Simulation summary

Compound, Space group, Case, Theory, Remark, Result, lab value
Ca3GeO5, P-43m, -, r²SCAN, -, static dielectric constant κ 11.5, -
TlKH2F4, I422, -, r2SCAN+SOC, -, direction-averaged hole mass m_h (harmonic mean) 0.983 m_e, -
AuYS2, C2/m, -, PBEsol, -, static dielectric constant κ 10.9, -
Bi2Na, Fd-3m, -, r²SCAN, -, volume 34.3 Å³ per atom, -
AlIn2ScO6, C2/m, -, r2SCAN+D3(BJ)-ATM, -, direction-averaged hole mass m_h (harmonic mean) 1.395 m_e, -
YSbO4, Cmmm, -, r²SCAN, -, "speed of sound (shear waves, polycrystal) 3.771 km s⁻¹; Debye temperature from elastic constants 529.2 K", -
Li4CaAs2, R-3m, -, LDA, -, calculated electronic band gap 0.84 eV, -
kotulskite (PdTe), P63/mmc, +2.4% uniaxial strain along [1-100], r²SCAN, -, N(E) within ~0.2 eV of E_F 0.505 states/eV per atom; energy relative to the unstrained structure 1.904 meV/atom; uniaxial normal stress (compression negative) 1.216 GPa, -
Cs2YbCl4, I4/mmm, -, TASK, 4f levels left out, calculated electronic band gap 7.78 eV, -
LuYLi6As4, C2/m, (100) in-plane biaxial strain of +3%, PBEsol, -, lowest optical-branch frequency at the BZ center (negative for an imaginary mode) 77.25 cm⁻¹, -
PbSnO3, R3m, -, r²SCAN, -, calculated electronic band gap 1.96 eV, "PbSnO3 (Fd-3m): band gap 2.8 eV (powder, UV-vis diffuse reflectance)"
CdPbMgO2ICl, Cm, -, r2SCAN+rVV10, -, electron band mass 0.65 m_e, -
Ge3Sn, P3m1, -, TM, doubtful: the cell isn't fully relaxed, formation energy 0.07 eV per atom, -
RhTa, P2/m, -, HSE06, doubtful: it includes the strain energy of another functional's geometry, formation energy -0.59 eV per atom, -
hcp Ir, P63/mmc, (11-20) in-plane biaxial strain of +2.4%, PBEsol, without LO-TO splitting, maximum zone-center phonon frequency (no LO-TO splitting) 175 cm⁻¹, -
BaTiAsPS8, P3, -, HSE06, -, formation energy -0.81 eV per atom, -
anti-ReO3 Cu3N, -, -, rev-vdW-DF2, -, lowest optical-branch frequency at the BZ center (negative for an imaginary mode) 105.7 cm⁻¹, -
Al2Mg2S3Te2, P-3m1, (0001) in-plane biaxial strain of -0.8%, HSE06+D3, -, calculated electronic band gap 2.96 eV, -
Ge2S3, R-3, uniaxial strain ∥ [0001]: -2%, HSE06, -, calculated min. direct gap 0.966 eV, -
CuMgSr2, P4mm, -, HSE06, -, "elastic tensor component C13 14.42 GPa; elastic tensor component C33 40.33 GPa; elastic tensor component C44 11.68 GPa; Hill-averaged Poisson ratio 0.255; polycrystalline longitudinal sound velocity 3.420 km s⁻¹; speed of sound (shear waves, polycrystal) 1.962 km s⁻¹", -
NiFe3Zr8, P422, -, LDA, -, volume 17.5 Å³ per atom, -
In2AlBNP3, Cm, -, r²SCAN, -, volume 17.9 Å³ per atom, -
CaSrBa2Se4, P2/m, -, PBEsol, -, static dielectric constant κ 13.2, -
Ag2Se3Mo3O16, C2, -, LDA, -, calculated min. direct gap 2.160 eV, -